DFT results

Compound  Symmetry  Method  Result  measured
PdNpBr₆  C2/m  HSE06  calculated direct band gap 2.19 eV  -
CsBBr₄  Cmcm  r²SCAN+rVV10  calculated direct band gap 5.10 eV  -
NaNpN₂  C2/m  HSE06  calculated direct band gap 2.95 eV  -
AgUF₆  P4₂/mcm  HSE06  calculated direct band gap 3.75 eV  -
Tl2Hg3Te4  C2/c  HSE06  calculated direct band gap 1.31 eV; calculated band gap with SOC 1.12 eV; calculated min. direct gap (incl. SOC) 1.12 eV  optical gap 0.9 eV (at an unstated temperature)
(H₃O)₂GeF₆·2H₂O  P2₁/c  HSE06  calculated direct band gap 7.90 eV; calculated band gap with SOC 7.90 eV  -
CsYP₂S₇  P2₁/c  r²SCAN+rVV10  calculated direct band gap 3.04 eV  -
Ag₂Mo₃Te₃O₁₆  C2  HSE06  calculated direct band gap 3.40 eV; calculated band gap with SOC 3.24 eV; calculated min. direct gap (incl. SOC) 3.33 eV  band gap 2.85 eV, band gap 2.85 eV